Within WC, ScInN2 [I41/amd] (remark: doubtful: it includes the strain energy of another functional's geometry) is found to have an energy difference ΔE with respect to the R-3m phase of 24.76 meV/atom. Within PET-OMat-S (machine-learned potential), 4H-silicon carbide (+0.75% (0001) biaxial strain) is found to have an elastic strain energy of 2.099 meV/atom and an average in-plane stress (σ_xx + σ_yy)/2 (tensile > 0) of 4.203 GPa. cubic antiperovskite Ba3NBi was studied in PET-OMAD-S (machine-learned potential), where its lowest optical-branch frequency at the BZ center (negative for an imaginary mode) equals -110.6 cm^-1. Within PBEsol, trigonal kalsilite (KAlSiO4) (-2% (0001) biaxial strain) is found to have a static dielectric constant κ of 6.0. Within PBE, a sheet of SnTe is found to have an orientationally averaged effective hole mass (harmonic average) of 0.080 m₀ and an average in-plane Young's modulus of the sheet of 32.86 N/m. zinc oxide [P4/mmm] was studied in rVV10, where its mass per unit volume equals 4.698 g cm⁻³, its nearest-neighbor distance averaged over all atoms equals 2.023 Å, its a-axis length equals 2.860 Å, its c equals 3.516 Å and its average Zn-site bond length (4 nearest neighbors) equals 2.023 Å. In experiments on ZnO (P63mc), the density is 5.6 g/cm³ (pigment). LaAl2Ge2 [P-3m1] was studied in PBEsol, where its atomic volume equals 22.0 Å³/atom. In the lab, LaAl2Ge2 (P-3m1) shows a volume of 22.43 Å³/atom (diffraction). Within LDA, HgZn3S4 [P3m1] (-2% (10-10) biaxial strain) is found to have a calculated smallest direct gap of 0.741 eV. Within rigid-ion Morse (force field), MgZn3O4 [I-42m] (+2.4% biaxial strain in the (001) plane) is found to have an atomic volume of 11.8 Å³/atom. SnGeSe2 [R-3m] was studied in r2SCAN, where its formation energy per atom equals -0.27 eV per atom. AlTaC2 [P4/mmm] was studied in PBEsol, where its Debye temperature from elastic wave velocities equals 663.8 K. GeSi2O6 [C222] was studied in PBEsol (remark: doubtful), where its orientationally averaged effective hole mass (harmonic average) equals 3.015 m₀. ilmenite-type lithium niobate was studied in HSE06@PBE, where its calculated energy band gap equals 5.86 eV. As measured, LiNbO3 (R3c) has a band gap of 4.0 eV (approximate value). Within HSE06@PBE, zinc-blende aluminum arsenide (applied [110]–[001] shear of +2.25%) is found to have a calculated smallest direct gap of 2.659 eV. Experimentally, unstrained AlAs (F-43m) has a smallest direct gap of 3.02 eV (298 K, at zone centre). PtCoO2 delafossite (-2.25% (0001) biaxial strain) was studied in PBE (remark: doubtful), where its electronic DOS in a window of about ±0.2 eV centered on the Fermi energy equals 0.229 states/eV per atom and its elastic strain energy equals 15.09 meV/atom. VF2 [P42/mnm] (+1% biaxial strain in the (001) plane) was studied in HSE03, where its calculated energy band gap equals 2.73 eV.